Computed values

Crystal & Space group & System & Method & Volume per atom [Å^3/atom] & lab value \\
\hline
HfRhIn5 & P4/mmm, No. 123 & pressure: 0.5 GPa & DFT-r2SCAN & 21 & - \\
Ba2PbBr3I3 & P-62m & - & DFT-PBEsol & 34 & - \\
In3Al2GaN5As & Cm, No. 8 & [010] axis strained uniaxially by -1.5% & MACE-MPA-0 (machine-learned potential) & 15 & - \\
Pb3CdSeTe3 & Cm & at 2 GPa & DFT-PBEsol & 29 & - \\
BaAl2O4 & P6322 & +1.2% biaxial strain in the (0001) plane & rigid-ion Morse (force field) & 15 & unstrained BaAl2O4 (P6322): volume 14.82 Å³/atom (diffraction) \\
TaRh2Al5 & I4/mmm & at 6 GPa & DFT-r2SCAN & 14 & - \\
NaMnAsO4 & I-4, No. 82 & - & SevenNet-0 (machine-learned potential) & 17 & NaMnAsO4 (Pnma): volume 12.76 Å³/atom (diffraction) \\
Mn2Ga3 & P-3m1 & - & DFT (LDA) & 14 & - \\